Calculated properties

Compound & Space group & System & Method & Remark & Result & experiment \\
\hline
BaSrHfSnO$_{6}$ & No. 47 & - & DFT (PBE) & - & ΔH$_{f}$ -2.77 eV/atom & - \\
Na$_{4}$SnO$_{4}$ (sodium tin oxide) & No. 2 & - & HSE06@PBE & - & theoretical band gap 3.67 eV & - \\
Al$_{4}$Ga$_{3}$P$_{5}$As$_{2}$ & No. 160 & - & PET-OMAD-S (machine-learned potential) & without LO-TO splitting & highest optical phonon frequency at Γ 456 1/cm & - \\
PdNiGeSi & P4mm & +1.6% biaxial strain in the (100) plane & DFT (PBE) & - & theoretical band gap 0.00 eV & - \\
YScAl$_{2}$N$_{4}$ (yttrium scandium aluminum nitride) & No. 69 & - & DFT (PBEsol) & - & ΔH$_{f}$ -1.46 eV/atom & - \\
TiAl$_{2}$ intermetallic & No. 65 & under uniaxial strain of +1.2% in the [100] direction & MEAM (force field) & - & lowest ω$_{opt}$(Γ) (< 0 if imaginary) 174.5 1/cm & - \\
HfSc$_{3}$ intermetallic & No. 187 & - & DFT-LDA & without LO-TO splitting & highest optical phonon frequency at Γ 205 1/cm & - \\
CsCl-type CsBr & No. 221 & pressurized to 2 GPa & r2SCAN meta-GGA & - & a 4.185 Å; density 4.823 g/cc; mean nearest-neighbour (NN) spacing 3.624 Å; minimum first-shell coordination distance d$_{min}$ of Cs 3.624 Å; distance from Cs to its farthest first-shell neighbor 3.624 Å; volumetric change -9.451 % & CsBr (CsCl type, Pm-3m) at ambient pressure: a = 4.286 Å (298 K); CsBr (cubic, Pm-3m) at ambient pressure: density 4.44 g/cm³ \\
NaGaF$_{4}$ (sodium gallium fluoride) & No. 119 & - & DFT (PBE) & - & directionally averaged hole effective mass (harmonic mean) 2.945 mₑ & - \\
GaN (gallium nitride) & No. 194 & - & PBE0 & - & theoretical band gap 3.08 eV & GaN (hexagonal, P63mc): band gap 3.44 eV (298 K) \\
In2Ge2O5 & P-3m1 & - & SevenNet-0 (machine-learned potential) & doubtful: it includes the strain energy of another functional's geometry & ΔH$_{f}$ -1.04 eV/atom & - \\
TiBrCl & No. 216 & - & PET-OMat-S (machine-learned potential) & - & volume per atom 22.8 Å^3/atom & - \\
MoSTe & - & ultrathin sheet, in-plane strain: +2%, biaxial & DFT (PBE) & without LO-TO splitting & highest optical phonon frequency at Γ 392 1/cm & - \\
Ba$_{2}$SrTi$_{3}$O$_{9}$ (barium strontium titanium oxide) & No. 65 & pressurized to 20 GPa & DFT (PBEsol) & - & CBM effective mass 0.51 mₑ & - \\
AuNbP$_{2}$ (gold niobium phosphide) & No. 166 & - & DFT (PBEsol) & - & density 9.047 g/cc; mean nearest-neighbour (NN) spacing 2.587 Å; a 3.097 Å; unit cell dimension c 23.32 Å; mean Au-site bond distance (CN = 12) 2.926 Å & - \\
HfW$_{3}$S$_{4}$O$_{4}$ & No. 65 & - & DFT (PBE) & - & density 8.379 g/cc; mean nearest-neighbour (NN) spacing 2.169 Å; a 6.986 Å; lattice parameter b 8.567 Å; unit cell dimension c 6.108 Å; average distance from the W site to the atoms in its nearest-neighbour shell 2.059 Å & - \\
rhombohedral LaAlO3 & R-3c & +2.4% uniaxial strain along [1-100] & MACE-MPA-0 (machine-learned potential) & - & E$_{strain}$ 5.454 meV/atom; uniaxial normal stress (compression negative) 6.550 GPa & - \\
Pb$_{2}$SiGeN$_{4}$ & No. 156 & biaxial ε$_{∥}$ = +1%, (0001) plane & r²SCAN+rVV10 & - & E$_{strain}$ 3.158 meV/atom; avg. in-plane stress (+ = tension) 3.128 GPa & - \\
Y$_{2}$Al$_{3}$N$_{5}$ (yttrium aluminum nitride) & No. 71 & - & DFT (PBEsol) & - & density 4.953 g/cc; mean nearest-neighbour (NN) spacing 2.125 Å; a 3.090 Å; lattice parameter b 4.588 Å; unit cell dimension c 15.55 Å; mean Al-site bond distance (CN = 6) 2.188 Å & - \\
SbInSe2Te & R3m & - & SevenNet-0+D3(BJ) (machine-learned potential) & - & C44 6.08 GPa; isotropic Poisson ratio (VRH) 0.436 & - \\
karrooite (MgTi$_{2}$O$_{5}$) & - & - & DFT (PBEsol) & - & volume per atom 11.3 Å^3/atom & volume 11.37 Å³/atom (diffraction) \\
PbCdSe2 & R-3m & - & SevenNet-l3i5 (machine-learned potential) & - & compression modulus 58 GPa & - \\
TiTaO4 & Cmmm & on the lattice of TiVO4 & RPBE & - & N(E) within ~0.2 eV of E$_{F}$ 0.576 states/eV per atom & - \\
tetragonal PbTiO$_{3}$ & - & (100) plane strained biaxially by +1.5%, remaining dimensions unchanged & DFT (PBEsol) & - & lowest ω$_{opt}$(Γ) (< 0 if imaginary) 85.17 1/cm & - \\